{"formula": "Sr3CdMn4O8", "sg": "Pmmm", "xc": "r²SCAN", "largest local magnetic moment (spin contribution) [μB]": 3.890}
{"formula": "AgCoSnO4", "sg": "Imma", "xc": "PBE+U", "largest local magnetic moment (spin contribution) [μB]": 0.000}
{"formula": "europium dihydride", "sg": "Pnma", "xc": "r²SCAN", "largest local magnetic moment (spin contribution) [μB]": 6.523}
{"formula": "FePS3", "sg": "C2/m", "case": "+1.2% biaxial strain in the (001) plane", "xc": "LDA", "remark": "not the ground state; doubtful: it relaxed to a cell whose proportions differ from the given one's by over 8%", "largest local magnetic moment (spin contribution) [μB]": 0.000, "average in-plane normal stress (+ tensile, − compressive) [GPa]": 2.067, "experiment": "unstrained FePS3 (monoclinic layered, C2/m): ordered moment = 4.52 μB (single crystal, for Fe, 2 K, single-crystal neutron diffraction)"}
{"formula": "BaMn4O8Sr", "sg": "Immm", "xc": "PBE+U", "largest local magnetic moment (spin contribution) [μB]": 3.740}
{"formula": "manganese(IV) oxide", "sg": "P4_2nm", "case": "under 12 GPa pressure", "xc": "LDA", "largest local magnetic moment (spin contribution) [μB]": 2.577, "experiment": "MnO2 (rutile, P42/mnm) at ambient pressure: ordered moment = 2.34 μB (for Mn, neutron scattering)"}
{"formula": "lithium chromium titanium oxide", "sg": "Imma", "xc": "PBEsol", "largest local magnetic moment (spin contribution) [μB]": 2.569}
{"formula": "CdCr4MgSe8", "sg": "F-43m", "case": "opposite spins on successive (001) layers", "xc": "PBE", "largest local magnetic moment (spin contribution) [μB]": 3.062}